When the TiPt₅Si (001) surface (P4/mmm, no. 123) is calculated with DFT-LDA, the E_vac − E_F is 5.39 eV.
When the Cd₂Al₄Cr₃Te₁₂ (001) surface (C2/m, no. 12) is calculated with r2SCAN+rVV10, the E_vac − E_F is 4.58 eV.
We ran r2SCAN+rVV10 on the RhPdIn₂ (111) surface (Fm3̄m, no. 225) and found that its E_vac − E_F is 4.49 eV.
When the HoPt (110) surface (Cmcm, no. 63) is calculated with r²SCAN, the E_vac − E_F is 2.56 eV.
We ran r2SCAN+rVV10 on the Sc₅SbTe₅ (010) surface (C2/m, no. 12) and found that its E_vac − E_F is 3.79 eV.
When the Ir₂Ga (001) surface (P2/m, no. 10) is calculated with r²SCAN, the E_vac − E_F is 5.04 eV.
We ran r²SCAN on the (10-11) surface of AlB2-type LuB2 (P6/mmm) and found that its E_vac − E_F is 3.56 eV.
When the (021) surface of CoNi2B (Pnma) is calculated with r²SCAN, the E_vac − E_F is 4.85 eV.
When the TbYSb₂ (101̄1) surface (P3̄m1, no. 164) is calculated with r2SCAN+rVV10, the E_vac − E_F is 3.08 eV.
We ran r²SCAN on the MnAuSe₂ (101̄1) surface (P6₃/mmc, no. 194) and found that its E_vac − E_F is 5.03 eV.
We ran r2SCAN+rVV10 on the MgIn₄As₄Te (001) surface (C2/m, no. 12) and found that its E_vac − E_F is 6.55 eV.
When TaSe2 (P63/mmc) is measured, the work function is 5.5 eV (film, 4 layers, in-situ ultraviolet photoemission). We ran r2SCAN+rVV10 on the 1T-TaSe₂ (0001) surface and found that its E_vac − E_F is 4.83 eV.
We ran r²SCAN on the VMn₈Si₂B₉ (010) surface (Cmcm, no. 63) and found that its E_vac − E_F is 4.26 eV.
When the (211) surface of Zr5Pt2In4 (Pnma) is calculated with r²SCAN, the E_vac − E_F is 3.94 eV.
We ran r²SCAN on the Mo₃NiPt₂ (010) surface (P2₁/m, no. 11) (spin polarisation off) and found that its E_vac − E_F is 5.03 eV.
We ran GGA-PBEsol on the Lu₄Sc₁₁O₂₁ (010) surface (P1̄, no. 2) and found that its E_vac − E_F is 1.57 eV.